Simulation summary

crystal & space group & theory & remark & result & experimental value \\
\hline
spinel MnCr₂S₄ & - & HSE06+D3 & D3 may have made this false & spin moment per Mn atom 4.23 μ_B; spin moment per Cr atom 2.90 μ_B & ordered moment 4.7 μB (powder, for Mn, 4.2 K, neutron diffraction), ordered moment 3 μB (for Cr, at 4.2 K, by neutron diffraction) \\
orthorhombic YFeO₃ & Pnma, #62 & PBEsol & - & heat of formation -2.50 eV per atom & - \\